formula, symmetry, system, method, remark, result, measured
trigonal O6SnSrTe, No. 149, -, PBEsol, -, static dielectric constant 10, -
Mo3AlCN, P-3m1, on the lattice of Ti3AlCN, r²SCAN, -, mean distance to the nearest neighbour 2.223 Å; mean distance from the Mo site to its first shell of neighbours 2.143 Å, -
monoclinic GaInP2, No. 12, -, r²SCAN, -, highest zone-centre vibration of the computed cell 462.9 cm⁻¹, -
cubic Ca2PdPt, No. 225, -, LDA, -, volume 20 Å³/atom, -
Cu3TaSSe3, R3m, -, PBEsol, -, volume 21 Å³/atom, -
In2Ga2BAs5, I-4m2, -, GAM, -, lowest optical phonon at the zone centre (negative if imaginary) 42.98 cm⁻¹, -
Zr3Ti3Ge2As, P-62m, -, PET-MAD-S 1.6 (machine-learned potential), -, volume 18 Å³/atom, -
trigonal Al3Fe2, No. 164, using the Fe2Ga3 cell parameters, MS-PBEl, -, magnetic moment 0.8 μB/atom, -
monoclinic KRbS6, No. 12, -, r²SCAN, -, lowest optical phonon at the zone centre (negative if imaginary) -65.14 cm⁻¹, -
InGa6P7, R3m, at 6 GPa, r²SCAN, without LO-TO splitting, highest zone-center phonon 422 cm-1, -
tetragonal LaScTe, No. 129, -, PBEsol, -, formation energy -1.0 eV/atom, -
cubic AgInScY, No. 216, -, SevenNet-l3i5 (machine-learned potential), -, longitudinal speed of sound in a polycrystal 3.635 km/s; transverse speed of sound in a polycrystal 1.506 km/s; elastic Debye temperature 176.0 K, -
tetragonal CdLiPTe4, No. 82, -0.8% uniaxial strain parallel to [110], r²SCAN, without LO-TO splitting, highest zone-center phonon 354 cm-1, -
monoclinic Cd2ClI5Mn, No. 8, +1.5% uniaxial strain parallel to [100], DSH, -, magnetic moment 0.6 μB/atom, -
trigonal MgS6Se2Zn7, No. 156, using the CdZn7S6Se2 cell parameters, r²SCAN, -, mean distance to the nearest neighbour 2.365 Å; mean distance from the Mg site to its 4 nearest neighbours 2.429 Å, -
rhombohedral Cs3CuRb2Sb2, No. 166, -, SevenNet-0+D3(BJ) (machine-learned potential), -, volume 39 Å³/atom, -
Heusler InPd2Ti, -, -, HSE06, -, formation energy -0.7 eV/atom, -
MgSnO3, P21/m, +1.5% biaxial strain in the (001) plane, MACE-MPA-0+D3(BJ) (machine-learned potential), -, "energy relative to the unstrained cell 2.732 meV/atom; mean in-plane stress, positive in tension 2.099 GPa", -
tetragonal Al3PtSr, No. 107, -, HSE06, -, elastic constant C33 136.9 GPa; elastic constant C44 42.87 GPa; Poisson's ratio (Hill average) 0.287; longitudinal speed of sound in a polycrystal 4.760 km/s; transverse speed of sound in a polycrystal 2.603 km/s; elastic Debye temperature 314.1 K, -
cubic Hf2RhRu, No. 225, -, r²SCAN, -, formation energy -0.9 eV/atom, -
hexagonal Cu6GeLi, No. 187, using the PdCu6Ge cell parameters, r²SCAN, -, resistivity from phonons at 300 K (in the basal plane) 13.20 μΩ cm; resistivity from phonons at 300 K (along c) 7.880 μΩ cm; electron-phonon coupling constant λ 0.365; electrons' mean free path at 300 K 11.79 nm, -
orthorhombic Ag4BaCaSn4, No. 65, -, vdW-DF2, -, volume 30 Å³/atom, -
VMo3, P4/mmm, -, HSE06, without LO-TO splitting, highest zone-center phonon 300 cm-1, -
Zr3NbSi2C2, P3m1, -, WC, -, computed band gap 0.0 eV, -
tetragonal GeSi4, No. 119, -, r²SCAN, -, lowest optical phonon at the zone centre (negative if imaginary) 89.44 cm⁻¹, -
rhombohedral AuHK2, No. 166, -, PET-MAD-S 1.6 (machine-learned potential), -, elastic constant C44 13.03 GPa; Poisson's ratio (Hill average) 0.234; longitudinal speed of sound in a polycrystal 2.542 km/s; transverse speed of sound in a polycrystal 1.497 km/s; elastic Debye temperature 160.6 K, -
layered perovskite strontium pyroniobate, No. 36, -, SevenNet-0 (machine-learned potential), without LO-TO splitting, highest zone-center phonon 840 cm-1, "highest zone-centre phonon 864.9 cm⁻¹ (300 K, Raman scattering)"
rhombohedral Au6Nb2Ta, No. 166, -, HSE06, -, lowest optical phonon at the zone centre (negative if imaginary) 50.45 cm⁻¹, -
orthorhombic niobium diboride, No. 59, -, BEEF-vdW, -, density of states within about 0.2 eV of the Fermi level 0.600 states/eV per atom, -
monoclinic InSbTe2, No. 8, -, PBEsol, -, highest zone-centre vibration of the computed cell 144.2 cm⁻¹, -
tetragonal C4CaSe4, No. 141, -, LDA, doubtful, hole mass (harmonic mean over directions) 1.275 m_e, -
CsKSe, R-3m, -, PBEsol, -, volume 42 Å³/atom, -